Simulation summary

PBEsol run on YSc₂InN₄ (R3m, No. 160) finished: volume = 12.3 Å³ per atom
r2SCAN run on FeCoNi, (010)-oriented film, about 9 Å thick (on the ordered crystal's own axes) finished: work function = 4.48 eV
PBE+D3(BJ) run on AlBN₂ (Cm, No. 8), neutral B vacancy (site 1 of 3), 36-atom cell (remark: doubtful) finished: net spin moment of the cell = 3 μB
r2SCAN run on HfZr₂TiN₄ (P2/m, No. 10), S on the N site (next to 2 Hf, 1 Ti and 3 Zr), 25% S finished: lattice constant a = 5.722 Å, lattice constant b = 3.300 Å, lattice constant c = 5.743 Å, mean distance from the doped site to its 6 nearest neighbours = 2.524 Å, change in volume per atom = 13.63 %
ADP (force field) run on hcp Ni(0001) slab, 6.1 Å film finished: surface energy = 1.92 J/m² [measured: Ni (Fm-3m): mean surface energy = 2.28 J/m²]
PBEsol run on sanmartinite (ZnWO₄), (001) surface plane, 7.4 Å film finished: computed band gap = 2.03 eV
revPBE run on Si(001) slab (C2/m, No. 12), 7.9 Å film, hydrogen-capped finished: ionization potential = 4.95 eV
PBEsol run on PdSe2 (Pa-3) finished: volume = 19.4 Å³ per atom [measured: PdSe2 (Pbca): volume = 21.20 Å³/atom (diffraction)]
rev-vdW-DF2 run on CdCl₂ (R3̄m, No. 166), freestanding sheet, 1 layer finished: electron affinity = 4.28 eV
PBEsol run on Bi₃SbSe₂Te₄(010) slab (Cm, No. 8), 4.3 Å film finished: ionization potential = 4.90 eV
PBEsol run on GeSiN₂O (P2₁, No. 4) finished: mean electronic relative permittivity = 3.709
r2SCAN run on SiC (P3m1, No. 156), neutral H interstitial, 40-atom cell finished: largest shift of a host atom = 0.137 Å
PBEsol run on half-Heusler HfCoBi (F-43m), Fe substituting for Co, 1 in 8 (remark: doubtful: the moment doesn't fit the electron count, so bands are partly filled on this k-mesh) finished: net spin moment of the cell = 0.788 μB, largest spin moment on one atom = 0.629 μB
PBE run on Ga2NAs (R3m) finished: density of states within about 0.2 eV of the Fermi level = 0.128 states/eV per atom
LDA run on CdHgSSe (R3m), (11-20) surface, 6.3 Å film finished: surface energy = 0.41 J/m²
PBEsol run on SnGe₃O₈ (C2, No. 5) finished: computed band gap = 2.79 eV